First-principles data

Na$_{3}$CuI$_{4}$ [No. 215] was studied in r²SCAN (remark: without LO-TO splitting), where its maximum zone-center phonon frequency (no LO-TO splitting) equals 164 cm⁻¹.
Within WC, In$_{2}$O [No. 224] (remark: without LO-TO splitting) is found to have a maximum zone-center phonon frequency (no LO-TO splitting) of 316 cm⁻¹.
BaHg [No. 221] (biaxially strained by +1% in the (001) plane) was studied in optB86b-vdW (remark: without LO-TO splitting), where its maximum zone-center phonon frequency (no LO-TO splitting) equals 74 cm⁻¹.
trigonal Te (under biaxial strain of +2% in the (0001) plane, other dimensions fixed) was studied in PET-OMat-S (machine-learned potential) (remark: without LO-TO splitting), where its maximum zone-center phonon frequency (no LO-TO splitting) equals 132 cm⁻¹. Experiment gives unstrained Te (P3221) a highest zone-centre phonon of 141 cm⁻¹ (Raman at room temperature).